Within r2SCAN, Fe14ZnGe (Cmmm) is found to have a volume of 11.9 Å³/atom. Within r2SCAN, Zr2Fe3Al (P6_3/mmc, #194) is found to have an energy of formation of -0.31 eV/atom. Ca3Ta4O12F2 (R-3m, #166) was studied in the study of doping limits (r²SCAN, against HSE06's band edges), where its n-type doping limit below the conduction-band bottom equals 0.60 eV and its p-type doping limit above the valence-band top equals 2.40 eV. Within r2SCAN, the (10-11) Pt9Ag17As surface (R3m, #160) is found to have a surface energy of 1.06 J/m2. Within r2SCAN, a neutral O vacancy (V(O)) in Li7TaO6 (R3, #146) (oxygen chemical potential at its upper limit) is found to have a defect formation energy of 7.05 eV. Within the study of doping limits (r²SCAN+rVV10, against HSE06's band edges), Hg2CdTe3 (Cc, #9) is found to have a n-type doping limit below the conduction-band bottom of -0.42 eV and a p-type doping limit above the valence-band top of -0.32 eV. Experiment gives Lu2O3 (Ia-3) a formation enthalpy of -1878 kJ/mol, or -3.893 eV/atom (powder, 298 K, combustion calorimetry). Within SCAN, Lu2O3 (Ia-3, #206) is found to have an energy of formation of -3.84 eV/atom. Within r2SCAN, Pd4Au3Al (I4/mmm, #139) is found to have a bulk modulus of 170 GPa. Within HSE06, Cs2SiSe4 (C2/m, #12) is found to have a calculated least direct gap of 2.90 eV. GaPSe2S2 (P222) was studied in r²SCAN+rVV10, where its calculated band gap equals 1.87 eV. In experiments on CrSb (P63/mmc), the density is 7.11 g/cm³. Within r2SCAN, NiAs-type CrSb (P63/mmc) is found to have a density of 6.91 g/cm³, an energy above competing phases of -86 meV/atom, a cohesive energy of 3.16 eV/atom and a states at Fermi level of 0.41 per eV per atom. Within r²SCAN+U, the (111) MgMo2O4 surface (Fd-3m, #227) is found to have an adsorption energy of CO on a metal or metalloid ion of -1.36 eV.